Computed values

We ran DFT-HSE06 on Ca6HfO8 (calcium hafnium oxide) in Fm-3m, no. 225 and found that its calculated Eg^dir is 5.85 eV, its calculated Eg (with SOC) is 5.80 eV, its ρ is 4.19 g/cm³ and its decomposition energy (negative if stable) is 3 meV per atom.
When CaBi2Se4 (calcium bismuth selenide) in R-3m, no. 166 is calculated with DFT-r2SCAN, the calculated Eg^dir is 1.28 eV.
When half-Heusler TiPtGe in F-43m is calculated with HSEsol, the calculated Eg^dir is 2.62 eV, the calculated Eg (with SOC) is 1.54 eV, the ρ is 10.27 g/cm³ and the decomposition energy (negative if stable) is -220 meV per atom.
When Mn2TeO6 in P42/mnm is calculated with DFT-HSE06, the calculated Eg^dir is 2.36 eV.
When Cu2ZnSiTe4 (I-42m) is measured, the band gap is 1.47 eV (stannite, 300 K, direct) and the density is 5.77 g/cm³ (stannite, 300 K, X-ray). When stannite-type Cu2ZnSiTe4 is calculated with HSEsol, the calculated Eg^dir is 1.18 eV, the calculated Eg (with SOC) is 0.85 eV, the ρ is 5.84 g/cm³ and the decomposition energy (negative if stable) is -8 meV per atom.
We ran DFT-HSE06 on MgZnTeSe in R3m, no. 160 and found that its calculated Eg^dir is 2.54 eV.
When Sr2Fe3O8 in P-1 is calculated with DFT-HSE06, the calculated Eg^dir is 2.43 eV.
We ran r2SCANh on CdAl4P4Se in R3m, no. 160 and found that its calculated Eg^dir is 3.25 eV, its calculated Eg (with SOC) is 2.27 eV, its ρ is 3.23 g/cm³ and its decomposition energy (negative if stable) is 34 meV per atom.
When Y4SeS5 in C2/m, no. 12 is calculated with DFT-HSE06, the calculated Eg^dir is 1.37 eV.
We ran r2SCAN+U on Ba3CrSe5 (barium chromium selenide) in P63/mcm, no. 193 and found that its calculated Eg^dir is 0.27 eV.
When Fe2Al4O9 (iron aluminum oxide) in P-3c1, no. 165 is calculated with DFT-HSE06, the calculated Eg^dir is 3.97 eV.
When CdGaAsS in R3m, no. 160 is calculated with DFT-HSE06, the calculated Eg^dir is 1.47 eV.
We ran HSEsol on AgIn3As2Te2 in P-4m2 and found that its calculated Eg^dir is 0.40 eV, its calculated Eg (with SOC) is 0.23 eV, its ρ is 5.91 g/cm³ and its decomposition energy (negative if stable) is 11 meV per atom.
When MgGa2SnN4 (magnesium gallium tin nitride) in I-42m, no. 121 is calculated with DFT-HSE06, the calculated Eg^dir is 2.40 eV.
In the lab, PbBiO2Cl (Cmcm) shows an optical gap of 2.45 eV (at an unstated temperature, by diffuse reflectance, on a powder). When perite PbBiO2Cl is calculated with DFT-HSE06, the calculated Eg^dir is 3.09 eV.
When Na2CuAs (sodium copper arsenide) in Cmcm, no. 63 is calculated with DFT-HSE06, the calculated Eg^dir is 1.39 eV.